Simulation summary

With r2SCAN meta-GGA, we obtain for the point defect Se<sub>Sb</sub> in Al<sub>4</sub>As<sub>3</sub>Sb [Pmm2] (substituted fraction x = 1/4) a lattice parameter along the a axis of 4.061 Å, a unit-cell parameter b of 8.138 Å, a lattice constant c of 5.808 Å, an average distance from the impurity site to the 4 nearest atoms of 2.559 Å and a change in average atomic volume of -1.696 %.
With DFT (PBE), we obtain for InAl<sub>3</sub>N<sub>4</sub> [Pm-3m] a lattice parameter along the a axis of 4.285 Å.
With DFT (PBE), we obtain for the point defect Si<sub>Ga</sub> (site 1 of 4) in Al<sub>3</sub>Ga<sub>4</sub>P<sub>7</sub> [R3m] (25% Si substitution) a lattice parameter along the a axis of 3.909 Å, a lattice constant c of 65.31 Å, an average distance from the impurity site to the 4 nearest atoms of 2.308 Å and a change in average atomic volume of -1.341 %.
With DFT (PBEsol), we obtain for Al<sub>3</sub>GaO<sub>6</sub> [R3] a lattice parameter along the a axis of 4.835 Å and a lattice constant c of 13.13 Å.
Calculations on the point defect Se<sub>Te</sub> in rock-salt tin telluride [Fm-3m] (substituted fraction x = 1/16) with DFT (PBEsol) yield a lattice parameter along the a axis of 6.257 Å, an average distance from the impurity site to the 6 nearest atoms of 3.047 Å and a change in average atomic volume of -0.951 %.
With DFT (PBEsol), we obtain for L12 LaTl3 [Pm-3m] a lattice parameter along the a axis of 4.792 Å, a density of 11.35 g/cm³, a mean distance to the closest neighbouring atom of 3.389 Å and a shortest interatomic distance of 3.389 Å. When it is measured, a = 4.803 Å (L1_2).
Calculations on SnGe<sub>3</sub>Se<sub>2</sub>Te<sub>2</sub> [Pm] with DFT (PBE) yield a lattice parameter along the a axis of 6.080 Å, a unit-cell parameter b of 4.176 Å, a lattice constant c of 8.608 Å, a density of 5.708 g/cm³, a mean distance to the closest neighbouring atom of 2.762 Å and a lattice angle β of the conventional cell of 93.74 °.
Calculations on the point defect Ga<sub>Cu</sub> in TaCu<sub>2</sub>LaBa<sub>2</sub>O<sub>8</sub> [P4/mmm] (substituted fraction x = 1/4) with DFT (PBEsol) yield a lattice parameter along the a axis of 3.976 Å, a lattice constant c of 11.89 Å, an average distance from the impurity site to the 4 nearest atoms of 1.951 Å and a change in average atomic volume of 0.813 %.
Calculations on Sc3InN4 [Pmmm] with r2SCAN meta-GGA yield a lattice parameter along the a axis of 3.224 Å, a unit-cell parameter b of 4.557 Å and a lattice constant c of 6.417 Å.
Calculations on YAl2N3 [P-3m1] with DFT (PBE) yield a lattice parameter along the a axis of 3.106 Å and a lattice constant c of 7.553 Å.
Calculations on the point defect Al<sub>Pb</sub> in a sheet of lead(II) oxide (25% Al substitution) with r2SCAN meta-GGA yield a lattice parameter along the a axis of 5.151 Å, a unit-cell parameter b of 5.531 Å, a thickness excluding van der Waals radii of 2.754 Å, an average distance from the impurity site to the 4 nearest atoms of 2.163 Å and a change in the in-plane area per atom of 6.684 %.
Calculations on antimony telluride [Pnma] with PBE+D3(BJ) yield a lattice parameter along the a axis of 12.49 Å, a unit-cell parameter b of 4.218 Å, a lattice constant c of 12.02 Å, a density of 6.572 g/cm³, a mean distance to the closest neighbouring atom of 2.911 Å and a mean spacing of neighbouring layers of 6.244 Å. As measured, Sb2Te3 (rhombohedral, R-3m) has a density of 6.5 g/cm³.
With r2SCAN meta-GGA, we obtain for GaIn<sub>4</sub>Sb<sub>5</sub> [R3m] a lattice parameter along the a axis of 4.580 Å and a lattice constant c of 56.10 Å.
With r2SCAN meta-GGA, we obtain for the point defect Sb<sub>Ge</sub> (site 3 of 4) in Pt<sub>2</sub>GeSi [Pm] (25% Sb substitution) a lattice parameter along the a axis of 8.483 Å, a unit-cell parameter b of 3.654 Å, a lattice constant c of 8.444 Å, an average distance from the impurity site to the 8 nearest atoms of 2.842 Å and a change in average atomic volume of 3.715 %.
Calculations on MgPbSeTe [R3m] with DFT (PBE) yield a lattice parameter along the a axis of 4.271 Å and a lattice constant c of 21.38 Å.
With DFT (PBEsol), we obtain for the point defect Mo<sub>Ta</sub> in tantalum pentoxide [Pbam] (substituted fraction x = 1/8) a lattice parameter along the a axis of 5.649 Å, a unit-cell parameter b of 12.00 Å, a lattice constant c of 3.545 Å, an average distance from the impurity site to the 5 nearest atoms of 1.889 Å and a change in average atomic volume of -1.185 %.
With DFT (PBEsol), we obtain for In<sub>2</sub>CS [P3m1] a lattice parameter along the a axis of 3.783 Å, a lattice constant c of 6.607 Å, a density of 5.550 g/cm³, a mean distance to the closest neighbouring atom of 2.266 Å and a shortest interatomic distance of 2.147 Å.
With DFT (PBE), we obtain for a (100) film of vanadium dioxide (thickness: approx. 9 Å) a lattice parameter along the a axis of 2.842 Å, a unit-cell parameter b of 4.584 Å, a mean distance to the closest neighbouring atom of 1.846 Å and a thickness excluding van der Waals radii of 8.895 Å.
With DFT (PBE), we obtain for the point defect Hg<sub>Li</sub> (2-fold site) in lithium arsenide [P6/mmm] (substituted fraction x = 1/24) a lattice parameter along the a axis of 4.537 Å, a lattice constant c of 4.926 Å, an average distance from the impurity site to the 2 nearest atoms of 2.725 Å and a change in average atomic volume of -0.025 %.
With DFT-LDA, we obtain for P substituting for O (5-fold site) in ZrGeO4 [F222] (under +1.5% of biaxial strain in the (110) plane (on the ordered crystal's own axes), 5% P) a lattice parameter along the a axis of 5.399 Å, a unit-cell parameter b of 5.437 Å, a lattice constant c of 10.35 Å, an average distance from the impurity site to the 5 nearest atoms of 2.471 Å and a change in average atomic volume of 2.963 %.
Calculations on FeB-type titanium monosilicide [Pnma] with DFT (PBE) yield a lattice parameter along the a axis of 6.533 Å, a unit-cell parameter b of 3.647 Å, a lattice constant c of 5.006 Å, a density of 4.230 g/cm³, a mean distance to the closest neighbouring atom of 2.487 Å and a shortest interatomic distance of 2.406 Å. Experiment gives TiSi (Pnma) a = 6.55, b = 3.64, c = 4.99 Å (published cell of synthetic TiSi, on the paper's own axes) and a density of 4.34 g/cm³ (FeB type).
With DFT (PBE), we obtain for the point defect N<sub>O</sub> (next to 2 Sn) in TiSnBa<sub>2</sub>O<sub>6</sub> [P4mm] (substituted fraction x = 1/24) a lattice parameter along the a axis of 5.793 Å, a lattice constant c of 4.221 Å, an average distance from the impurity site to the 2 nearest atoms of 2.121 Å and a change in average atomic volume of 0.511 %.
With r2SCAN meta-GGA, we obtain for Al substituting for Ge in SnGeCSi5 [P1] (1 in 4) a lattice parameter along the a axis of 3.704 Å, a unit-cell parameter b of 6.630 Å, a lattice constant c of 6.576 Å, an average distance from the impurity site to the 4 nearest atoms of 2.471 Å and a change in average atomic volume of -0.040 %.
With DFT (PBEsol), we obtain for Hg2SeTe [R3m] a lattice parameter along the a axis of 4.477 Å and a lattice constant c of 21.97 Å.
With DFT (PBEsol), we obtain for alpha-quartz germanium dioxide [P3<sub>2</sub>21] a lattice parameter along the a axis of 4.988 Å, a lattice constant c of 5.693 Å, a density of 4.249 g/cm³, a mean distance to the closest neighbouring atom of 1.754 Å and a shortest interatomic distance of 1.754 Å. Experimentally, it has a = 4.984, c = 5.648 Å (α-quartz type) and a density of 4.23 g/cm³ (trigonal, C8 type).
With DFT (PBE), we obtain for Al<sub>3</sub>Cu<sub>2</sub> [R-3m] a lattice parameter along the a axis of 2.834 Å, a lattice constant c of 31.01 Å, a density of 4.804 g/cm³, a mean distance to the closest neighbouring atom of 2.587 Å and a shortest interatomic distance of 2.583 Å.
With DFT (PBEsol), we obtain for the point defect S<sub>Cl</sub> in lithium chloride [R-3m] (doped with 6.25% sulfur and biaxially strained by +1% in the (111) plane) a lattice parameter along the a axis of 3.614 Å, a lattice constant c of 8.647 Å, an average distance from the impurity site to the 6 nearest atoms of 2.550 Å and a change in average atomic volume of -0.917 %.
With DFT (PBEsol), we obtain for Ta2WRu [P4/mmm] a lattice parameter along the a axis of 3.173 Å and a lattice constant c of 6.357 Å.
Calculations on Zr6Co4GeSi5 [Cm] with DFT (PBEsol) yield a lattice parameter along the a axis of 9.904 Å, a unit-cell parameter b of 3.828 Å, a lattice constant c of 12.92 Å and a lattice angle β of the conventional cell of 90.80 °.
With DFT (PBE), we obtain for Al substituting for Mg in MgAg3 [Cmmm] (1 in 8) a lattice parameter along the a axis of 5.880 Å, a unit-cell parameter b of 8.071 Å, a lattice constant c of 3.036 Å, an average distance from the impurity site to the 12 nearest atoms of 2.916 Å and a change in average atomic volume of -0.673 %.
Calculations on the point defect Sb<sub>Te</sub> (site 1 of 3) in Cd<sub>5</sub>Se<sub>2</sub>Te<sub>3</sub> [Cm] (substituted fraction x = 1/9) with DFT (PBE) yield a lattice parameter along the a axis of 7.853 Å, a unit-cell parameter b of 4.537 Å, a lattice constant c of 18.83 Å, an average distance from the impurity site to the 4 nearest atoms of 2.781 Å and a change in average atomic volume of -0.145 %.
With DFT (PBEsol), we obtain for the point defect Ta<sub>Mo</sub> in Mo<sub>2</sub>W<sub>3</sub> [I4/mmm] (substituted fraction x = 1/10) a lattice parameter along the a axis of 3.149 Å, a lattice constant c of 15.74 Å, an average distance from the impurity site to the 8 nearest atoms of 2.740 Å and a change in average atomic volume of 0.453 %.